Within PBE+D3(BJ), PbZnSeTe in R3m, #160 is found to have a cell parameter a of 4.257 Å, a c-axis lattice parameter of 23.87 Å, a calculated density of 6.374 g/cm³, a ⟨d_NN⟩ of 2.692 Å and an average interlayer distance d of 7.955 Å. A neutral Fe self-interstitial (Fe_i) in FeSbO4 in F222, #22 (36 atoms per supercell) was studied in GGA-PBE (remark: doubtful: the moment doesn't fit the electron count, so bands are partly filled on this k-mesh), where its net magnetic moment of the simulation cell (spin only) equals 3.683 μB and its maximum local spin moment equals 3.501 μB. A (001) slab of Ni2Cu3 in C2/m, #12 (film 12.0 angstroms in thickness) was studied in PET-OMat-S (machine-learned potential), where its surface energy equals 2.40 J/m^2. The (11-20) surface of AlBNAs in R3m (6.5 Å film) was studied in HSE06@PBE, where its theoretical lowest direct band-gap energy E_dir equals 2.058 eV. Within PBE+D3(BJ), a neutral Se vacancy (site 3 of 4) in In3GaSe4 in P3m1 (32-atom cell, from the pure elements) is found to have a formation enthalpy of 2.15 eV. A film with its surfaces parallel to the (100) planes of Zr4PtZn (film thickness ca. 11 Å, Miller indices {001} in the underlying tetragonal lattice, Ti substitution at the outermost Zr positions) was studied in WC, where its theoretical energy gap equals 0.00 eV. Experiment gives undoped CsNbWO6 (alloy, Fd-3m) a band gap of 3.5 eV (diffuse reflectance). Within PBE0, a neutral W vacancy in CsNbWO6 in Imma (36-atom cell) is found to have a theoretical widest band gap in the vicinity of the Fermi level of 1.994 eV, a theoretical highest occupied to lowest unoccupied eigenvalue gap of 1.078 eV, a net magnetic moment of the simulation cell (spin only) of 6 μB and a maximum local spin moment of 0.751 μB. The neutral Nb vacancy (VNb) (site 2 of 2) in Ti4Nb3Al9 in P4/mmm, #123 (32 atoms per supercell) was studied in r2SCAN meta-GGA, where its electronic density of states near the Fermi level (within about 0.4 eV) equals 0.606 states/eV per atom.